Computed values

At the LDA+U level, chlorine substituting for fluorine (ClF) (6-fold site) in Ce2SeF4 in R-3m (25% Cl doping) shows a cell spin magnetic moment of 2 μ_B and a maximum site-projected spin moment of 0.988 μ_B.
According to DFT (PBEsol), Co2NbB2(010) in Cmc21 (thickness t = 4.7 Å) has a density of states within about 0.2 eV of the Fermi energy of 0.832 states/eV per atom.
At the r2SCAN meta-GGA level, the (10-10) surface of hcp Ba in P63/mmc (15.0 Å film) shows a density of states within about 0.2 eV of the Fermi energy of 1.793 states/eV per atom.
According to HSE06 hybrid DFT, ordered Rb0.2K0.8F(110) in C2/m (thickness t = 10.8 Å) has an ionization potential (IP) of 6.72 eV.
According to GAM, C54-titanium disilicide has a density of states within about 0.4 eV of the Fermi energy of 0.336 states/eV per atom.
According to r2SCAN meta-GGA, Ag2PdF5(100) in C2/c (thickness t = 10.0 Å) (remark: doubtful: it includes the strain energy of another functional's geometry) has a surface energy of 0.24 J m⁻².
According to rev-vdW-DF2, beta-PbO in Pbcm has an average volume per atom of 19.6 Å³ per atom. Measurements on PbO (Pbcm) find a volume of 19.08 Å³/atom (diffraction).
According to PBEsol+U, hexagonal perovskite barium nickelate has a computed maximum bandgap in the neighbourhood of the Fermi energy of 1.540 eV and a computed energy of the lowest unoccupied state relative to the highest occupied state of 1.540 eV.
According to DFT (PBEsol), LaCe3Ni4Bi4 in P-43m has a maximum site-projected spin moment of 0.716 μ_B and an energy of mixing ΔE_mix (reference states: LaNiBi and CeNiBi, both in space group F-43m) of 4.648 meV/atom.
At the HSE06 hybrid DFT level, Ga3Ba2Si(11-20) in P-6m2 (thickness t = 6.5 Å) shows a computed E_g of 0.00 eV.
According to OFR2, Hf2PSe2 in C2/m has a density of states within about 0.4 eV of the Fermi energy of 0.280 states/eV per atom.
According to vdW-DF-cx, K2B4BiPO12 in P-1 (remark: doubtful: it includes the strain energy of another functional's geometry) has an energy of mixing ΔE_mix (reference states: KB2BiO6 and KB2PO6, both in space group R-3) of 22.27 meV/atom.
According to DFT-LDA, Ag2AuPt(11-20) in P-6m2 (thickness t = 5.6 Å) has a density of states within about 0.2 eV of the Fermi energy of 0.509 states/eV per atom.
At the PBEsol+DMFT level, FeCrTl2F6 in I4/mmm shows a largest local d moment surviving at long times in the paramagnet of 3.916 μ_B and a largest instantaneous d-shell magnetic moment of 3.948 μ_B.
According to r²SCAN+SOC, Sc2Pd2Pb in P4/mbm has a density of states within about 0.4 eV of the Fermi energy of 0.518 states/eV per atom.
According to r²SCAN+SOC, Pt4Rh7Ru in P-3m1 has a density of states within about 0.4 eV of the Fermi energy of 1.363 states/eV per atom.